[GGA-PBEsol] MoReSi (space group P6̄2m, hexagonal): electronic density of states near the Fermi level (within about 0.2 eV) = 0.510 states/eV per atom, VRH shear modulus G = 75.58 GPa, Hill-averaged Young's modulus = 208.6 GPa, elastic stiffness c11 = 375.5 GPa, elastic stiffness c12 = 313.1 GPa, elastic stiffness c13 = 190.5 GPa
[r2SCAN+D3(BJ)-ATM] AuC₄CsN₄Rb₂ (space group Cc, monoclinic): mean high-frequency relative permittivity = 2.532, orientationally averaged refractive index in the long-wavelength limit = 1.591
[vdW-DF-cx] SrZnNCl (space group Cm): V/N = 18 Å^3/atom
[PBE0-1/3] GeSi₂Sn₃ (space group Imm2, orthorhombic), (001) plane strained biaxially by -0.5%: V/N = 27 Å^3/atom
[GGA-PBEsol] Al₃NbTa₂Ti₃W₃ (space group Imm2, orthorhombic): formation energy from the elements = -0.2 eV/atom
[r²SCAN] Cr₂MoN₄V (space group P3m1, trigonal): a-axis length = 2.760 Å, c-axis length = 10.53 Å, mass density = 7.340 g/cm^3, ⟨d_NN⟩ = 2.055 Å
[evGW@r2SCAN] CdMg₄SSe₄ (space group I4̄m2, tetragonal): computed bandgap = 3.9 eV
[r²SCAN] As₂BaNiV (space group I4̄m2, tetragonal): V/N = 21 Å^3/atom
[HSE] 4H-CSi, (112̄0) plane strained biaxially by -0.5%: computed bandgap = 3.1 eV [experimental value: unstrained CSi (4H, P63mc): band gap = 3.26 eV (300 K)]
[r²SCAN] SSeSn₃Te (space group Cm, monoclinic): frequency of the highest optical mode at Γ in the computed cell = 203.9 1/cm
[HISS+SOC] AgInTe2 (space group I-42d): computed bandgap = 1.1 eV [experimental value: band gap = 0.95 eV (photoconductivity)]
[GGA-PBEsol] Cl₆RbSbZn (space group P312, trigonal) (remark: without LO-TO splitting): ω_max(Γ) = 254 1/cm